{"compound": "AgGaS2", "space_group": "I4/mcm", "method": "HSE06", "computed energy gap [eV]": 1.01, "lab value": "AgGaS2 (I-42d): band gap 2.64 eV (300 K, direct, absorption)"}
{"compound": "InSc2S", "system": "(11-20) film, around 9 Å in thickness, indices relative to the ordered structure's axes", "method": "HSEsol", "computed energy gap [eV]": 0.00}
{"compound": "monoclinic Ga3InAl2As2Sb4", "space_group": "#5", "method": "GGA-PBEsol", "computed energy gap [eV]": 0.00}
{"compound": "triclinic LiCl2", "space_group": "#2", "method": "HSE06", "computed energy gap [eV]": 4.20}
{"compound": "Sr4Pd3Au5Sn2Ge6", "space_group": "Fmm2", "method": "HSE06", "computed energy gap [eV]": 0.00}
{"compound": "tetragonal Ni4Ta3", "space_group": "#139", "method": "HSE06", "computed energy gap [eV]": 0.00}
{"compound": "monoclinic NiNaO2", "space_group": "#14", "method": "HSEsol", "computed energy gap [eV]": 2.03}
{"compound": "tetragonal NbYAsO (100)", "space_group": "#129", "system": "7.9 Å thick film", "method": "HISS", "remark": "doubtful", "computed energy gap [eV]": 0.22}
{"compound": "hexagonal CuGe", "space_group": "#194", "method": "HSEsol+SOC", "computed energy gap [eV]": 0.00}
{"compound": "monoclinic CuAu2Pd2 (110)", "space_group": "#12", "system": "14.1 Å thick film", "method": "HISS", "computed energy gap [eV]": 0.00}
{"compound": "monoclinic GaAlGe2O7", "space_group": "#9", "method": "PBEsol0", "computed energy gap [eV]": 5.75}
{"compound": "monoclinic ordered Ta0.5Nb0.5Co", "space_group": "#11", "method": "r²SCAN", "computed energy gap [eV]": 0.00}
{"compound": "cubic AlIrTcTa (110)", "space_group": "#216", "system": "13.1 Å thick film", "method": "r²SCAN", "computed energy gap [eV]": 0.00}
{"compound": "triclinic KSeO4", "space_group": "#2", "method": "HSE06", "computed energy gap [eV]": 5.70}
{"compound": "CuNiLa2O6", "system": "(11-20) film, around 11 angstroms thick, outermost oxygen swapped out for sulfur", "method": "LDA", "computed energy gap [eV]": 0.00}
{"compound": "trigonal In2Au5Sb2", "space_group": "#164", "method": "HSE06", "computed energy gap [eV]": 0.00}
{"compound": "monoclinic ordered GaP0.5As0.5 (010)", "space_group": "#11", "system": "13.7 Å thick film", "method": "HSE12", "computed energy gap [eV]": 1.33, "lab value": "bulk GaP0.5As0.5 (alloy, F-43m): band gap 2.0 eV (300 K)"}
{"compound": "orthorhombic AlV3Ti2", "space_group": "#38", "method": "r²SCAN", "computed energy gap [eV]": 0.00}
{"compound": "rhombohedral PtSe2", "space_group": "#166", "method": "rVV10", "computed energy gap [eV]": 0.00, "lab value": "PtSe2 (1T, P-3m1): band gap 0.62 eV (film, bilayer, scanning tunneling spectroscopy)"}
{"compound": "hexagonal Ir2Mg4GeSi (11-20)", "space_group": "#187", "system": "4.2 Å thick film", "method": "HSE06", "computed energy gap [eV]": 0.00}
{"compound": "ScAsSe", "space_group": "Pnma", "system": "(001) surface, 9.0 Å film", "method": "LDA", "computed energy gap [eV]": 0.21}
{"compound": "In2CuPd8", "system": "(100) film, around 13 Å in thickness, indices relative to the ordered structure's axes", "method": "HSE06", "computed energy gap [eV]": 0.00}
{"compound": "tetragonal InMg3Sr8Ba4", "space_group": "#107", "method": "HISS+SOC", "computed energy gap [eV]": 0.00}
{"compound": "hexagonal NbTe2", "space_group": "#187", "method": "HSEsol", "computed energy gap [eV]": 0.00, "lab value": "NbTe2 (C2/m): band gap 0 eV (a metal, no gap)"}